Zn3SSeTe in Cm (-2.4% uniaxial strain along [010], other dimensions held) was studied in HSE06@PBE, where its calculated band gap equals 1.82 eV.
Within DFT-HSE06, T2-MgAl2C2 (biaxially strained by -2.4% in the (11-20) plane, cell otherwise fixed) is found to have a calculated band gap of 2.45 eV.
silver gallate in R-3m (cell parameters taken from AgInO2) was studied in vdW-DF-cx (remark: doubtful: the gap is so narrow that the bands may be crossed or inverted), where its calculated band gap equals 0.05 eV. Experiment gives unstrained AgGaO2 (β, cristobalite structure, Pna21) a band gap of 2.18 eV.
Within PBE+D3, InGa3Se2S2 in P3m1 (at 1.5 GPa) is found to have a calculated band gap of 0.97 eV.
ordered Sn0.2Si0.8C in R3m (-1.5% biaxial strain parallel to (10-10)) was studied in GFN1-xTB (tight binding), where its calculated band gap equals 1.80 eV.
caesium silver antimony chloride in P4/mmm was studied in DFT-HSE06, where its calculated band gap equals 0.00 eV.
Within HSEsol, In3AlGa2P3As3 in P31m (-1% biaxial strain parallel to (0001)) is found to have a calculated band gap of 0.64 eV.
A two-dimensional (2D) nanosheet of Cr3Se4 was studied in WC, where its calculated band gap equals 0.00 eV.
Within DFT-PBE, Ti2SiGe in C2/m (-3.6% biaxial strain in the (010) plane, other dimensions held) is found to have a calculated band gap of 0.00 eV.
Within PBE0@PBE, a two-dimensional (2D) nanosheet of GeBi2Te4 (uniaxial strain of +2% parallel to the shortest primitive vector, no Poisson relaxation) is found to have a calculated band gap of 1.21 eV.
Within DFT-HSE06, CdZnSSe in P-6m2 (on the lattice of PbZnSSe) is found to have a calculated band gap of 0.34 eV. Measurements on Cd0.5Zn0.5S0.5Se0.5 (wurtzite, P63mc) find a band gap of 2.43 eV (film, 300 K, optical transmission).
Within HSE06@PBE, Sn3SSe5 in R3 (+1.5% biaxial strain parallel to (0001)) is found to have a calculated band gap of 0.93 eV. In the lab, unstrained Sn3SSe5 (alloy, P-3m1) shows an optical gap of 1.41 eV (300 K, piezoreflectance).